Calculations on orthorhombic MgCdSSe [Pmm2] (-3% biaxial strain in the (001) plane) with DFT (PBE) yield a calculated lowest direct band-gap energy E_dir of 1.659 eV. With HSE06@PBE, we obtain for monoclinic SiGe [Pm] a calculated lowest direct band-gap energy E_dir of 1.094 eV. With GW (G0W0 from PBEsol), we obtain for cubic potassium bromide [Pm-3m] a calculated lowest direct band-gap energy E_dir of 6.781 eV. Measurements on KBr (Fm-3m) find a band gap of 7.4 eV. Calculations on Rb2SeCl3I3 [R3m] (at 2 GPa) with HSE06@PBE yield a calculated lowest direct band-gap energy E_dir of 1.962 eV. Calculations on NiAs-type magnesium sulfide with HSE06 hybrid DFT yield a calculated lowest direct band-gap energy E_dir of 4.737 eV. Calculations on monoclinic TiWO5 [C2] with HSE06 hybrid DFT yield a calculated lowest direct band-gap energy E_dir of 3.473 eV. With GW (G0W0 from PBEsol), we obtain for trigonal Al2PAs [P3m1] (at 0.5 GPa) a calculated lowest direct band-gap energy E_dir of 2.549 eV. With DFT (PBE), we obtain for trigonal YGaN2 [P3m1] a calculated lowest direct band-gap energy E_dir of 1.044 eV. With HSE06@PBE, we obtain for rhombohedral InGaO3 [R-3c] a calculated lowest direct band-gap energy E_dir of 2.675 eV. In the lab, InGaO3 (β-Ga2O3 type, C2/m) shows a band gap of 3.3 eV (approximate). Calculations on trigonal LaYGa2O6 [P-3m1] (on the lattice of LaYLu2O6) with DFT (PBE) yield a calculated lowest direct band-gap energy E_dir of 1.524 eV. Calculations on cubic VRuSb [F-43m] (on the lattice of NbRuSb) with GW (G0W0 from PBE) yield a calculated lowest direct band-gap energy E_dir of 1.294 eV. With HSE06@PBE, we obtain for monoclinic Cd2Zn6S6TeSe [Pm] (+3% biaxial strain in the (100) plane, other dimensions held) a calculated lowest direct band-gap energy E_dir of 1.377 eV. With GW (G0W0 from PBE), we obtain for cubic lithium sulfide [Fm-3m] (on the lattice of Li2Se) a calculated lowest direct band-gap energy E_dir of 5.218 eV. Calculations on tetragonal Al2BiSe4 [P4/nnc] with DFT-LDA yield a calculated lowest direct band-gap energy E_dir of 2.330 eV. Calculations on a two-dimensional crystal of lead bromide (+2.4% biaxial strain in its plane) with DFT (PBEsol) yield a calculated lowest direct band-gap energy E_dir of 3.063 eV. With HSE06@PBE, we obtain for trigonal Mo2SeTe3 [P3m1] (+1.5% biaxial strain in the (0001) plane, other dimensions held) a calculated lowest direct band-gap energy E_dir of 1.306 eV. With PBE0, we obtain for orthorhombic K2CuAs [Cmcm] (-0.75% biaxial strain in the (001) plane) a calculated lowest direct band-gap energy E_dir of 2.570 eV. Calculations on monoclinic Cu2H2OS [Pm] (+0.8% biaxial strain in the (001) plane) with HSEsol yield a calculated lowest direct band-gap energy E_dir of 1.315 eV. Calculations on TiPtS2Se2 [P2/m] with PBE+D3(BJ) (remark: doubtful: the gap is so narrow that the bands may be crossed or inverted) yield a calculated lowest direct band-gap energy E_dir of 0.232 eV. Calculations on a two-dimensional crystal of SnSSe with RPBE+D3+SOC yield a calculated lowest direct band-gap energy E_dir of 1.493 eV. Calculations on trigonal HgMg3S3Se [P3m1] with PBEsol+SOC yield a calculated lowest direct band-gap energy E_dir of 1.182 eV. With HSE06@PBE, we obtain for orthorhombic In3GaP4 [Amm2] (-0.75% biaxial strain in the (001) plane) a calculated lowest direct band-gap energy E_dir of 1.349 eV. When In0.75Ga0.25P (P63mc) is measured, the band gap is 1.6 eV (nanostructure, 10 K, photoluminescence assigned to band-to-band emission). With PBE+D3(BJ), we obtain for trigonal In3P2As [P3m1] (remark: doubtful: the gap is so narrow that the bands may be crossed or inverted) a calculated lowest direct band-gap energy E_dir of 0.106 eV. With HSE06 hybrid DFT, we obtain for monoclinic HfZr2TiO8 [Pm] (+1.2% shear strain between [010] and [100]) a calculated lowest direct band-gap energy E_dir of 3.964 eV.